Calculated properties

rev-vdW-DF2 predicts that AlB<sub>2</sub>N<sub>3</sub> [C2/m] (at 0.5 gigapascals) has a cell volume per atom of 10.2 Å^3/atom.
GGA-PBEsol gives In<sub>2</sub>AlP<sub>3</sub> (indium aluminum phosphide) [C2/m] ((001) in-plane biaxial strain of +0.75%) a cell volume per atom of 19.2 Å^3/atom.
r2SCAN+rVV10 predicts that In<sub>2</sub>Sn<sub>3</sub>S<sub>3</sub>Te<sub>3</sub> [R3m] has a cell volume per atom of 27.7 Å^3/atom.
r²SCAN gives LaSn<sub>2</sub>TaO<sub>6</sub> (lanthanum tin tantalum oxide) [Fm-3m] a cell volume per atom of 15.9 Å^3/atom.
GGA-PBEsol predicts that KInI<sub>3</sub> (potassium indium iodide) [R3] has a cell volume per atom of 42.7 Å^3/atom.
GGA-PBEsol predicts that Ti3Cr2C2N3 [I4mm] has a cell volume per atom of 9.1 Å^3/atom.
PET-OMat-S (machine-learned potential) predicts that Sr<sub>4</sub>Ru<sub>2</sub>CoNiSi<sub>4</sub> [P1] has a cell volume per atom of 23.6 Å^3/atom.
r²SCAN predicts that Au5Sn [R32] (-4.5% biaxial strain in the (11-20) plane) has a cell volume per atom of 18.6 Å^3/atom. Experiment gives unstrained Au5Sn (R32) a volume of 17.88 Å³/atom (diffraction).